Computed values

TmAgTe2 [P-421m] by DFT-r2SCAN -> refractive indices for light polarised (across c) 3.185, refractive indices for light polarised (along c) 3.051
BiInNbO<sub>6</sub> [P4<sub>2</sub>nm, no. 102] by DFT-r2SCAN (remark: has imaginary modes) -> most imaginary phonon frequency -445 cm-1
LaAuOSe [Cmme], at 300 K by DFT-r2SCAN -> frequency below which heat is carried (50%) 62 cm-1, frequency below which heat is carried (90%) 333 cm-1
FeIn<sub>2</sub>S<sub>4</sub> [I-42m, no. 121] by r2SCAN+rVV10 (remark: without LO-TO splitting) -> top optical phonon 342 cm⁻¹ [lab value: FeIn2S4 (alloy, Fd-3m): highest zone-centre phonon 370 cm⁻¹ (Raman scattering)]
CaZrV<sub>2</sub>O<sub>8</sub> [I-4m2, no. 119], mobile holes (h⁺) by r2SCAN + spin-orbit coupling -> Seebeck coefficient at 600 K (doping 1e+18 per cm³) 813 μV/K, Seebeck coefficient at 600 K (doping 1e+19 per cm³) 615 μV/K, Seebeck coefficient at 600 K (doping 1e+20 per cm³) 417 μV/K, Seebeck coefficient at 600 K (doping 1e+21 per cm³) 226 μV/K
BaNp(PO<sub>4</sub>)<sub>2</sub> [C2/c, no. 15] by r2SCAN and HSE06 -> highest polar longitudinal frequency 1147 cm-1
La<sub>4</sub>PdO<sub>7</sub> [C2/m, no. 12], mobile electrons by r2SCAN + spin-orbit coupling (remark: The undoped crystal's own electrons and holes change the coefficient by 10 μV/K or more up to 10¹⁸ per cm³ at 600 K and up to 10¹⁹ at 900 K, and the second set's often at heavier doping and lower temperature too. Those values hang on the gap, and on giving electrons and holes the same relaxation time. r2SCAN usually makes a gap too narrow. HSE06 gives these bands a gap of 2.17 eV) -> Seebeck coefficient at 900 K (doping 1e+18 per cm³) -348 μV/K, Seebeck coefficient at 900 K (doping 1e+19 per cm³) -401 μV/K, Seebeck coefficient at 900 K (doping 1e+20 per cm³) -266 μV/K, Seebeck coefficient at 900 K (doping 1e+21 per cm³) -80 μV/K
Hf<sub>2</sub>RhAu<sub>3</sub> [P4mm, no. 99] by PBEsol + spin-orbit coupling -> resistivity at 300 K (a) 36 μΩ cm, resistivity at 300 K (c) 160 μΩ cm